NH4Fe(HAsO4)2 (P-1): theory against experiment

### Volume
| source | value | notes |
|---|---|---|
| r2SCAN+U | 9.89 Å³/atom | calculated |
| expt. | 10.08 Å³/atom | 298 K, diffraction |